First-principles data

ordered Na0.75Li0.25I [Pm-3m] was studied in PBEsol, where its one-third of the trace of the high-frequency dielectric tensor equals 3.636, its static refractive index n(0) averaged over directions equals 1.907 and its birefringence (ne − no) equals 0.000.
ordered Hf0.25Ti0.75O2 [I-42m] was studied in PBEsol, where its one-third of the trace of the high-frequency dielectric tensor equals 7.071, its static refractive index n(0) averaged over directions equals 2.659 and its birefringence (ne − no) equals -0.341.
Within PBE, CsRbSnCl6 [F-43m] is found to have a one-third of the trace of the high-frequency dielectric tensor of 2.905, a static refractive index n(0) averaged over directions of 1.704 and a birefringence (ne − no) of 0.000.
Within PBE, HfGeO4 [Cmmm] is found to have a one-third of the trace of the high-frequency dielectric tensor of 4.708 and a static refractive index n(0) averaged over directions of 2.170.
Within PBE, NaZnF3 [Pm-3m] is found to have a one-third of the trace of the high-frequency dielectric tensor of 2.217, a static refractive index n(0) averaged over directions of 1.489 and a birefringence (ne − no) of 0.000. When NaZnF3 (Pnma) is measured, the refractive index is 1.44 (powder, at 589 nm, grain immersion in white light).
ordered Mg0.5Zn0.5Se [P-4m2] was studied in PBEsol, where its one-third of the trace of the high-frequency dielectric tensor equals 5.932 and its static refractive index n(0) averaged over directions equals 2.436.
Within PBEsol, ordered In0.25Ga0.25Al0.5N [Pm] is found to have a one-third of the trace of the high-frequency dielectric tensor of 5.645 and a static refractive index n(0) averaged over directions of 2.376.
ordered NaAl0.5In0.5Si2O6 [C2] was studied in PBE, where its one-third of the trace of the high-frequency dielectric tensor equals 2.955 and its static refractive index n(0) averaged over directions equals 1.719.